Calculated properties

[r2SCAN meta-GGA] HfZrN2O (I4mm, tetragonal), at 3 gigapascals: V/N = 17.2 A^3/atom
[DFT (PBEsol)] CaZnOS (P6_3mc, hexagonal), -0.75% [11-20] uniaxial strain (remark: without LO-TO splitting): highest Γ-point phonon frequency = 606 1/cm
[HSEsol] Al4AsS3 (I4/mmm), +2.4% uniaxial strain along [001] (remark: without LO-TO splitting): highest Γ-point phonon frequency = 310 1/cm
[DFT (PBEsol)] BN (F-43m, cubic), +1.6% biaxial strain parallel to (110): V/N = 6.0 A^3/atom [lab value: unstrained BN (F-43m): volume = 5.91 Å³/atom (diffraction)]
[r2SCAN meta-GGA] NaHClF (Pmn2_1, orthorhombic) (remark: doubtful: two programs disagree under PBEsol): avg. NN distance (F) = 1.010 Å, avg. NN distance (Cl) = 1.757 Å
[PET-OMat-S (machine-learned potential)] WCo3Al2 (P4/mmm, tetragonal): Voigt–Reuss–Hill shear modulus = 120.8 GPa, Young's modulus (Voigt–Reuss–Hill average) = 302.5 GPa, c11 = 354.9 GPa, c12 = 121.3 GPa, c13 = 147.7 GPa, c33 = 288.4 GPa
[MACE-MPA-0 (machine-learned potential)] MoAu2Ag (P4/mmm, tetragonal): frequency of the lowest Γ-point optical mode (negative values denote imaginary frequencies) = 67.68 1/cm
[r2SCAN meta-GGA] ZnZrO3 (Pnma): V/N = 11.5 A^3/atom